1. Ca₄ZnO₅ (I4/mmm): DFT-PBE density 3.774 g/cm³, mean distance to the nearest neighbour 2.274 Å, lattice constant a 3.384 Å, lattice constant c 23.49 Å, mean distance from the Ca site to its 6 nearest neighbours 2.392 Å
2. Al5N3P2 (R-3m): DFT (LDA) density 3.690 g/cm³, mean distance to the nearest neighbour 2.158 Å, lattice constant a 3.033 Å, lattice constant c 40.48 Å, mean distance from the Al site to its first shell of neighbours 2.097 Å
3. LaPt₂B₂C (I4/mmm): DFT-PBE density 11.43 g/cm³, mean distance to the nearest neighbour 1.966 Å, lattice constant a 3.897 Å, lattice constant c 10.76 Å, mean distance from the Pt site to its 4 nearest neighbours 2.291 Å; vs measured: a = 3.868 Å
4. Sb₂S₂Te (I4/mmm): DFT-r2SCAN density 5.629 g/cm³, mean distance to the nearest neighbour 2.856 Å, lattice constant a 4.504 Å, lattice constant c 12.66 Å, mean distance from the Sb site to its 5 nearest neighbours 2.828 Å
5. BaCdN₂C₂S₂Cl₂ (Pm): DFT-PBEsol density 3.264 g/cm³, mean distance to the nearest neighbour 1.864 Å, lattice constant a 5.691 Å, lattice constant b 4.107 Å, lattice constant c 9.911 Å, β of the conventional cell 106.4 °
6. MoCo2 (Fd-3m), +1.2% biaxial strain in the (001) plane: DFT-PBEsol density 9.993 g/cm³, mean distance to the nearest neighbour 2.443 Å, shortest distance from Co to its first shell of neighbours 2.316 Å, longest distance from Co to its first shell of neighbours 2.342 Å, strain normal to the (001) plane -0.982 %
7. WAl (Cmmm): DFT-PBE density 11.34 g/cm³, mean distance to the nearest neighbour 2.702 Å, lattice constant a 3.253 Å, lattice constant b 4.399 Å, lattice constant c 4.314 Å, mean distance from the Al site to its 14 nearest neighbours 2.898 Å
8. PbGe (R3m): DFT-PBEsol density 7.365 g/cm³, mean distance to the nearest neighbour 2.650 Å, lattice constant a 4.430 Å, lattice constant c 55.69 Å, mean distance from the Pb site to its 4 nearest neighbours 2.819 Å
9. ZnSnN₂ (P6̄m2): PBE+D3(BJ) density 5.912 g/cm³, mean distance to the nearest neighbour 1.993 Å, lattice constant a 3.452 Å, lattice constant c 5.774 Å, mean distance from the Sn site to its 3 nearest neighbours 1.993 Å
10. NbMoSe₂Te₂ (P6̄m2): PBE+D3(BJ) density 7.470 g/cm³, mean distance to the nearest neighbour 2.662 Å, lattice constant a 3.395 Å, lattice constant c 13.40 Å, mean distance from the Nb site to its 6 nearest neighbours 2.772 Å
11. PbMgS₂ (P3m1): rev-vdW-DF2 density 4.360 g/cm³, mean distance to the nearest neighbour 2.549 Å, lattice constant a 4.091 Å, lattice constant c 7.769 Å, mean distance from the Mg site to its 4 nearest neighbours 2.474 Å
12. zinc-blende SnC (F-43m): DFT-PBE density 6.628 g/cm³, mean distance to the nearest neighbour 2.199 Å, lattice constant a 5.079 Å, mean distance from the Sn site to its 4 nearest neighbours 2.199 Å
13. Ga₂O₃ (Pbcn): DFT-PBEsol density 6.570 g/cm³, mean distance to the nearest neighbour 1.943 Å, lattice constant a 7.367 Å, lattice constant b 5.019 Å, lattice constant c 5.125 Å, mean distance from the Ga site to its 6 nearest neighbours 2.014 Å; vs measured: Ga2O3 (hexagonal): density 6440 kg/m³, or 6.44 g/cm³
14. BaPbTi₂O₆ (P4/mmm): DFT-r2SCAN density 7.123 g/cm³, mean distance to the nearest neighbour 2.141 Å, lattice constant a 3.971 Å, lattice constant c 7.929 Å, mean distance from the Ti site to its 6 nearest neighbours 1.984 Å
15. LiRuF₆ (R3̄): DFT-PBE density 3.333 g/cm³, mean distance to the nearest neighbour 1.908 Å, lattice constant a 5.298 Å, lattice constant c 13.65 Å, mean distance from the Ru site to its 6 nearest neighbours 1.887 Å; vs measured: a = 5.074, c = 13.524 Å (299 K, synchrotron powder XRD)
16. AlBP₂ (C2/m): rev-vdW-DF2 density 2.627 g/cm³, mean distance to the nearest neighbour 2.019 Å, lattice constant a 11.90 Å, lattice constant b 3.450 Å, lattice constant c 6.220 Å, β of the conventional cell 99.13 °
17. AuGaS₂ (P3m1): DFT-PBE density 6.160 g/cm³, mean distance to the nearest neighbour 2.304 Å, lattice constant a 3.927 Å, lattice constant c 6.678 Å, mean distance from the S site to its 4 nearest neighbours 2.446 Å
18. GeHf₅N₈ (I4̄): DFT (LDA) density 10.31 g/cm³, mean distance to the nearest neighbour 1.963 Å, lattice constant a 7.309 Å, lattice constant c 6.498 Å, mean distance from the Hf site to its 4 nearest neighbours 2.092 Å
19. orthorhombic GeS (Pnma): rev-vdW-DF2 density 4.155 g/cm³, mean distance to the nearest neighbour 2.458 Å, lattice constant a 10.60 Å, lattice constant b 3.685 Å, lattice constant c 4.284 Å, mean distance from the S site to its 3 nearest neighbours 2.464 Å; vs measured: density 4.2 g/cm³ (orthorhombic, B16 type), a = 10.494, b = 3.642, c = 4.305 Å (orthorhombic layered, single crystal, 300 K, single-crystal XRD, on the paper's own axes)
20. SnSi₃ (P3m1): DFT-r2SCAN density 3.593 g/cm³, mean distance to the nearest neighbour 2.421 Å, lattice constant a 4.024 Å, lattice constant c 6.689 Å, mean distance from the Sn site to its 4 nearest neighbours 2.547 Å
21. Hf₂Si₂CGe₃ (Amm2): DFT-PBEsol density 6.836 g/cm³, mean distance to the nearest neighbour 2.201 Å, lattice constant a 3.694 Å, lattice constant b 6.656 Å, lattice constant c 12.71 Å, mean distance from the Hf site to its first shell of neighbours 2.473 Å
22. As₄SeS (P3̄m1): rev-vdW-DF2 density 5.251 g/cm³, mean distance to the nearest neighbour 2.580 Å, lattice constant a 3.706 Å, lattice constant c 21.84 Å, mean distance from the As site to its 6 nearest neighbours 2.799 Å
23. RhO₂ (I4₁/amd): DFT-PBEsol density 6.386 g/cm³, mean distance to the nearest neighbour 1.961 Å, lattice constant a 3.843 Å, lattice constant c 9.500 Å, shortest distance from Rh to another atom 1.961 Å; vs measured: RhO2 (P42/mnm): density 7.2 g/cm³
24. Bi₂ScAlO₆ (R3): DFT-PBEsol density 7.947 g/cm³, mean distance to the nearest neighbour 2.018 Å, lattice constant a 5.542 Å, lattice constant c 13.80 Å, mean distance from the Sc site to its 6 nearest neighbours 2.099 Å